Compound  Symmetry  System  Method  Remark  Result  lab value
Al$_{4}$CoNiPt$_{2}$  Amm2, orthorhombic  -  BLYP  doubtful: it includes the strain energy of another functional's geometry  heat of formation -0.8 eV per atom  -
HgTe$_{2}$Zn  R3m, rhombohedral  +2% biaxial strain in the (0001) plane, other dimensions held  DFT-LDA  without LO-TO splitting  highest optical phonon frequency at Γ 174 1/cm  -
CdGa2S4  Fd-3m  -  B3LYP  -  calculated E$_{gap}$ 2.8 eV  CdGa2S4 (I-4): band gap 3.44 eV (298 K, direct; nature of gap disputed, absorption)
AlIn$_{2}$N$_{3}$  P-3m1, trigonal  -  MACE-MPA-0 (machine-learned potential)  -  elastic modulus C$_{44}$ 104.8 GPa; Poisson's ratio from the Hill-averaged bulk and shear moduli 0.279; polycrystalline longitudinal sound velocity 6.786 km/s; polycrystalline shear wave velocity 3.757 km/s; Debye temperature derived from elastic moduli 552.8 K  -
AlGaSb$_{2}$  Cm, monoclinic  +3.6% uniaxial strain along [100]  HSE06@PBE  -  calculated min. direct gap 1.025 eV  -
GaAlN2  P3m1  -1.5% biaxial strain in the (0001) plane  HSE06@PBE  -  calculated min. direct gap 4.304 eV  -
Mo$_{3}$RuSi$_{8}$  Cmmm, orthorhombic  +2% uniaxial strain along [010]  r2SCAN meta-GGA  -  average DOS within approximately ±0.4 eV of the Fermi level 0.324 states/eV per atom  -
AsGaInSb  R3m, rhombohedral  -  DFT (PBE)  -  min. optical phonon freq. at Γ (imag. as negative) 42.47 1/cm  -
Fe3Co2  C2/m  -  EAM (force field)  -  min. optical phonon freq. at Γ (imag. as negative) 177.7 1/cm  -
MoN$_{2}$Ti  P4/mmm, tetragonal  -  LAK  doubtful: it includes the strain energy of another functional's geometry  heat of formation -0.9 eV per atom  -
O$_{5}$TiW  Pm, monoclinic  -  RPBE  -  cell volume per atom 14 Å³ per atom  -
HfReS$_{2}$Se$_{2}$  P3m1, trigonal  on the lattice of MoReS2Se2  rev-vdW-DF2  -  average DOS within approximately ±0.2 eV of the Fermi level 0.850 states/eV per atom  -
K$_{3}$O$_{8}$Ta  I-42m, tetragonal  -1.5% biaxial strain in the (001) plane  r2SCAN meta-GGA  -  cell volume per atom 15 Å³ per atom  -
Ru3Co5  Pmm2  -  WC  -  total magnetic moment per atom 0.7 Bohr magnetons per atom  -
Ge$_{2}$Sc$_{2}$Te$_{5}$  P-3m1, trigonal  +3% uniaxial strain along [1-100]  rev-vdW-DF2  -  ΔE vs. the undeformed cell 5.024 meV atom⁻¹; uniaxial normal stress (compression negative) 1.904 GPa  -
O$_{5}$TaV  P2$_{1}$/m, monoclinic  +4.5% shear strain between [100] and [010]  DFT (PBEsol)  doubtful  electron effective mass 3.71 mₑ  -
InGaPAs  R3m  +0.75% biaxial strain in the (0001) plane  WC  doubtful: the gap is so narrow that the bands may be crossed or inverted  calculated min. direct gap 0.083 eV  -
O$_{4}$SiTi  P-42$_{1}$m, tetragonal  on the lattice of GeSiO4  DFT (PBE)  -  bulk modulus 291 GPa  -
GeYSbSe4  -  sheet, on the lattice of GeBiSbSe4  DFT (PBE)  -  electron affinity χ 4.6 eV  -
3C-CSi  -  -1.5% uniaxial strain along [110]  GFN1-xTB (tight binding)  -  min. optical phonon freq. at Γ (imag. as negative) 687.7 1/cm  -
Cd$_{2}$SSe  -  isolated sheet  r2SCAN meta-GGA  -  ionization energy 5.1 eV  -
MnCo3  P-6m2  -  WC  -  total magnetic moment per atom 0.9 Bohr magnetons per atom  Co0.75Mn0.25 (alloy, Fm-3m): saturation moment per atom 0.5 μB (magnetisation)
B1 AlN  -  -  MACE-MPA-0 (machine-learned potential)  -  cell volume per atom 8 Å³ per atom  AlN (P63mc): volume 10.43 Å³/atom (diffraction)
Cl$_{2}$Mg  P4$_{2}$/mnm, tetragonal  +2% biaxial strain in the (001) plane  DFT (PBE)  without LO-TO splitting  highest optical phonon frequency at Γ 317 1/cm  -